| formula | space group | theory | bulk modulus B [GPa] | experiment |
|---|---|---|---|---|
| calcium tin oxide Ca6SnO8 | Fm-3m, no. 225 | SevenNet-0 (machine-learned potential) | 97 | - |
| 4H-Ge | P63/mmc | DFT-LDA | 68 | Ge (diamond, Fd-3m): bulk modulus 75 GPa (300 K) |
| NaBiZr2O6 | Fm-3m | MACE-MPA-0 (machine-learned potential) | 162 | - |
| gamma-InSe | - | rev-vdW-DF2 | 26 | bulk modulus 35 GPa (3-layer polytype, ultrasonic measurement) |
| La-Sm compound LaSm | R-3m, no. 166 | MACE-MPA-0 (machine-learned potential) | 29 | - |
| InGa2PBi2 | I-4m2, no. 119 | DFT (PBE) | 41 | - |
| Nb | Im-3m, no. 229 | DFT (PBEsol) | 183 | bulk modulus 171.8 GPa (single crystal, from measured elastic constants) |
| 1T-ZrSe2 | - | rVV10 | 35 | - |
| Ga8P2As3Sb3 | P3m1 | MACE-MPA-0 (machine-learned potential) | 57 | - |
| Al5P4As | I-4, no. 82 | r2SCAN meta-GGA | 88 | - |
| SiGe | P63/mmc, no. 194 | PET-MAD-S 1.6 (machine-learned potential) | 84 | - |
| platinum palladium cobalt silicide PtPdCo2Si4 | Pm, no. 6 | MACE-MPA-0 (machine-learned potential) | 182 | - |
| Ti3PtSi4 | Pm | PET-OMAD-S (machine-learned potential) | 150 | - |
| Al4PN3 | Cm | optB88-vdW | 141 | - |
| hafnium tungsten ruthenium nitride Hf2WRuN4 | Pmmm, no. 47 | PET-OMat-S (machine-learned potential) | 263 | - |
| CsCl-type ZnTi | - | PET-OMat-S (machine-learned potential) | 111 | - |